| crystal | symmetry | case | method | remark | result | observed |
|---|---|---|---|---|---|---|
| CdSnSeO6 | P312 | - | HSE | without LO-TO splitting | highest optical phonon frequency at Γ 708 cm-1 | - |
| Hf4RhZn | P4/mmm | (001) biaxial strain, ε = +2% | WC | - | density of states N(E) averaged over approximately E_F ± 0.2 eV 0.626 states/eV per atom | - |
| TaNiB | Cmcm | - | PET-OMat-S (machine-learned potential) | - | enthalpy of formation -0.59 eV atom⁻¹ | - |
| CsFeF6 | R-3m | - | r²SCAN | - | hole effective mass m_h* harmonically averaged over directions 5.343 m0 | - |
| HfTiGa2Sb2 | Imma | - | OFR2 | - | density of states N(E) averaged over approximately E_F ± 0.4 eV 0.750 states/eV per atom; energy of mixing ΔE_mix (reference states: TiGaSb and HfGaSb, both in space group P4/nmm) 13.78 meV atom⁻¹ | - |
| CaI2 | P42/mnm | - | PET-MAD-S 1.6 (machine-learned potential) | - | enthalpy of formation -1.99 eV atom⁻¹ | CaI2 (P-3m1): formation enthalpy = -533.5 kJ/mol (single crystal, 298 K) |
| Ta4CN3 | P2/m | - | HSE | - | density of states N(E) averaged over approximately E_F ± 0.2 eV 0.250 states/eV per atom | - |
| MgCdZn5O7 | R3m | - | r²SCAN | - | hole effective mass m_h* harmonically averaged over directions 0.799 m0 | - |
| ScAsO4 | Cmmm | - | GGA-PBEsol | doubtful | mean clamped-ion dielectric constant 4.867; mean long-wavelength refractive index 2.206 | - |
| ScNbO4 | C2/m | +2.4% biaxial strain in the (001) plane | GGA-PBEsol | without LO-TO splitting | highest optical phonon frequency at Γ 842 cm-1 | - |
| Hf2CO | P4/nmm | - | HSE | - | density of states N(E) averaged over approximately E_F ± 0.2 eV 0.277 states/eV per atom | - |
| ε-Ag3Sn | - | uniaxially strained by +0.75% along [010] | r²SCAN | - | lowest Γ-point phonon frequency excluding acoustic modes (imaginary reported as negative) 61.60 cm-1 | - |
| CsGaPH | P3m1 | - | r²SCAN | - | atomic volume 23.0 A^3/atom | - |
| Ni2AgCuIn2 | P3m1 | - | HSE | without LO-TO splitting | highest optical phonon frequency at Γ 205 cm-1 | - |
| TiCoNiAl | Pmmm | - | PET-OMat-S (machine-learned potential) | - | lowest Γ-point phonon frequency excluding acoustic modes (imaginary reported as negative) 136.7 cm-1 | - |
| Ti2CuGe | P4/mmm | - | LDA (VWN) | - | density of states N(E) averaged over approximately E_F ± 0.2 eV 1.021 states/eV per atom; mean magnitude of the group velocity on the Fermi surface 2.573 10⁵ m/s | - |
| In2Al2NP3 | P3m1 | - | AM05 | - | calculated bandgap 0.00 eV | - |
| Hf2ZrPtSe7Te | Pm | - | HSE12 | - | calculated bandgap 0.51 eV | - |
| AlCu | Cmmm | - | EAM (force field) | - | atomic volume 16.7 A^3/atom | AlCu (C2/m): volume = 14.03 Å³/atom (diffraction) |
| CuAg2In | I4/mmm | - | r2SCAN+rVV10 | - | atomic volume 16.6 A^3/atom | - |
| MnAsS4 | C2/m | - | rVV10 | - | enthalpy of formation -0.42 eV atom⁻¹ | - |
| FeNi4 | I4/m | - | HISS | doubtful: it relaxed to a cell whose proportions differ from the given one's by over 8% | density of states N(E) averaged over approximately E_F ± 0.2 eV 0.255 states/eV per atom; spin polarization near E_F -18.39 %; max. atomic spin moment m_s 3.457 μB | - |
| PdAu | C2/m | - | vdW-DF-C09 | - | calculated bandgap 0.00 eV | - |
| AgTlTe | Pnma | - | HSE | - | calculated minimum vertical band gap 1.236 eV | - |
| Al4Se3Po2 | C2/m | - | PET-MAD-S 1.6 (machine-learned potential) | - | atomic volume 23.4 A^3/atom | - |
| Mg2Cd2Zn2Se3S3 | P1 | - | SevenNet-l3i5 (machine-learned potential) | - | polycrystalline shear wave velocity 2.016 km s⁻¹; θ_D from the mean sound velocity 231.3 K | - |
| Ba2AuO2I | R-3m | - | GGA-PBEsol | - | static ε_r 9.1 | - |
| MgCo2Al3 | P4/mmm | - | MACE-MPA-0 (machine-learned potential) | - | compression modulus 106 GPa | - |
| SrLa2 | I4/mmm | - | GGA-PBEsol | - | direction-averaged resistivity scaling figure of merit (ρ_0λ) 19.38 10⁻¹⁶ Ω m²; basal-plane ρλ 14.95 10⁻¹⁶ Ω m²; ρλ figure of merit for c-axis transport 47.60 10⁻¹⁶ Ω m²; isotropic Poisson ratio (VRH) 0.242; longitudinal sound velocity v_l (polycrystalline) 2.719 km s⁻¹; polycrystalline shear wave velocity 1.586 km s⁻¹ | - |
| Ag4Sn | C2/m | - | PET-MAD-S 1.6 (machine-learned potential) | doubtful | atomic volume 18.7 A^3/atom | - |
| LaMo2Si2C | P4/mmm | - | rVV10 | - | density of states N(E) averaged over approximately E_F ± 0.2 eV 0.523 states/eV per atom | - |
| BaScGeF | P4/nmm | - | r²SCAN | doubtful | static ε_r 18.3 | - |